Al5PtNiBa in Imm2 by DFT-r2SCAN -> elastic constant C44 45.1 GPa, elastic constant C55 49.9 GPa, elastic constant C66 76.8 GPa
Ga2Te5 in Cmc21 by r2SCAN+rVV10 -> calculated band gap 0.95 eV [measured: Ga2Te5 (I4/m): smallest direct gap = 1.36 eV (film, optical absorption corrected for scattering)]